First-principles data

HSE06 predicts that SnSi$_9$ (P2$_1$, No. 4) has a calculated band gap of 1.0 eV. HSE06 predicts that Ag$_2$CuAsO$_4$ (P1, No. 1) has a calculated band gap of 1.1 eV. HSE06 gives AlPoAt (Pnma) a calculated band gap of 2.1 eV. DD-RSH-CAM with spin-orbit coupling gives K$_4$Li$_2$Ba$_3$Mg$_3$H$_{18}$ (P-3m1, No. 164) a calculated band gap of 4.0 eV. HSE06 predicts that Cd$_6$GeTe$_8$ (Imm2, No. 44) has a calculated band gap of 0.2 eV. r2SCAN predicts that Gd8AgGa7O24 (P21/c) has a calculated band gap of 0.8 eV. HSE06 predicts that TlSr2MoReTcO12 (C2/c) has a calculated band gap of 1.7 eV. Experiment gives Zr3N4 (Pnma) a band gap of 1.8 eV (optical absorption). HSE06 predicts that Zr$_3$N$_4$ (Pnma, No. 62) has a calculated band gap of 0.6 eV. DD-r2SCANH with spin-orbit coupling gives Cu2HfI6 (P21/c) a calculated band gap of 2.8 eV. HSE06 gives CaSi4O9 (P-1) a calculated band gap of 6.7 eV. r2SCAN+rVV10 gives Li$_5$Ga$_2$SbSe$_8$ (P-42m, No. 111) a calculated band gap of 1.1 eV. HSE06 predicts that Pb$_{15}$NiS$_{32}$ (P1, No. 1) (without spin polarization) has a calculated band gap of 1.0 eV.